1. Li3CaMnN3 in R-3: r²SCAN+rVV10 mass per unit volume 3.07 g/cm3, E_coh per atom 3.96 eV/atom
2. rhombohedral BaSrPI in R-3m, no. 166: DFT (r2SCAN) mass per unit volume 4.21 g/cm3, energy above the lowest-energy combination of other phases 8 meV per atom, E_coh per atom 3.81 eV/atom
3. monoclinic Lu3Te4 in C2/m, no. 12: r²SCAN+D4 mass per unit volume 8.01 g/cm3, electronic DOS g(E_F) 0.286 per eV per atom
4. rhombohedral Zn2TaN3 in R-3m, no. 166: hybrid DFT (HSE06) ΔH_f -0.48 eV/atom
5. hexagonal TiRuP in P-62m, no. 189: DFT (r2SCAN) total magnetic moment per atom 0.00 μB/atom
6. tetragonal TlCu2Te2 in I4/mmm, no. 139: HSEsol mass per unit volume 8.20 g/cm3, energy above the lowest-energy combination of other phases -11 meV per atom
7. Mn2TaMoO6 in R3, transition: Curie: r²SCAN+U fit to orders MFA Curie temperature from a fit to different magnetic orderings 311 K, paramagnetic Curie temperature θ_p by total-energy mapping of magnetic orders -303 K, spin-wave bandwidth (total-energy mapping method) 82 meV, D_sw (energy-mapping method) 106 meV Å²
8. monoclinic Sc2MnAu3 in C2/m, no. 12: DFT (r2SCAN) mass per unit volume 10.97 g/cm3, E_coh per atom 4.30 eV/atom, electronic DOS g(E_F) 0.517 per eV per atom
9. orthorhombic Tl7Fe2F11 in Amm2, no. 38: r²SCAN+U atomic volume 18.5 Å3/atom
10. FrSb3F10 in C2/m: r²SCAN+rVV10 mass per unit volume 4.82 g/cm3, energy above the lowest-energy combination of other phases 80 meV per atom
11. cubic KNa2Bi in Fm-3m, no. 225: hybrid DFT (HSE06) calculated E_g^dir 0.46 eV
12. CdCN2 in R-3m: r²SCANh calculated band-gap energy 3.52 eV
13. CuMnF4 in C2/m: r²SCAN+rVV10 mass per unit volume 4.48 g/cm3, energy above the lowest-energy combination of other phases -17 meV per atom, E_coh per atom 4.26 eV/atom
14. cubic Na2Pb2O3 in I2_13, no. 199: DFT (r2SCAN) ΔH_f -1.36 eV/atom
15. monoclinic Cs3Au2F9 in C2/m, no. 12: DFT (r2SCAN) calculated E_g^dir 2.61 eV
16. triclinic FeOCl2 in P1, no. 1, transition: Curie: PBE+U linear response θ_CW (linear response) -603 K
17. cubic LiAg2FeF6 in Fm-3m, no. 225: hybrid DFT (HSE06) largest local moment 4.11 μ_B, saturation magnetic polarisation J_s 0.00 T, FM stabilisation energy against the most favourable competing order -1 meV per magnetic atom
18. rhombohedral LiAuBr2 in R-3m, no. 166: r²SCAN+D4 atomic volume 25.6 Å3/atom
19. chalcopyrite BeGeAs2: r²SCANh atomic volume 19.6 Å3/atom
20. hexagonal MnRuAs in P-62m, no. 189: DFT (r2SCAN) atomic volume 14.8 Å3/atom; vs measured: volume 14.76 Å³/atom (diffraction)
21. rhombohedral Sc2Ni2SnTe in R3m, no. 160: DFT-PBE mass per unit volume 6.50 g/cm3, E_coh per atom 4.69 eV/atom
22. rhombohedral Pb3Mo2F12 in R3, no. 146: DFT-PBEsol total magnetic moment per atom 0.00 μB/atom
23. monoclinic MnOCl2·2H2O in C2/m, no. 12: r²SCAN+rVV10 largest local moment 2.15 μ_B, saturation magnetic polarisation J_s 0.00 T, FM stabilisation energy against the most favourable competing order -240 meV per magnetic atom
24. rhombohedral MgSiN2 in R-3m, no. 166: DFT (r2SCAN) mass per unit volume 3.98 g/cm3, energy above the lowest-energy combination of other phases 291 meV per atom, E_coh per atom 5.07 eV/atom; vs measured: MgSiN2 (Pna21): density 3140 kg/m³ (ceramic, 300 K)